Calculated properties

In experiments on NaYS2 (R-3m), the band gap is 4.01 eV (doped, band edge in photoluminescence excitation). When a neutral vacancy on the Y sublattice in NaYS2 (sodium yttrium sulfide) [No. 166] (28 atoms per supercell) is calculated with PBE (remark: doubtful: the moment doesn't fit the electron count, so bands are partly filled on this k-mesh), the calculated widest gap near the Fermi level is 2.451 eV and the calculated gap between filled and empty levels is 0.000 eV.
We ran r2SCAN on Se incorporated on the N sublattice (next to 5 Hf and 1 Zr) in Hf5ZrN6 [No. 12] (dopant: Se, 16.7%) and found that its density of states within about 0.4 eV of the Fermi level is 0.321 states/eV per atom.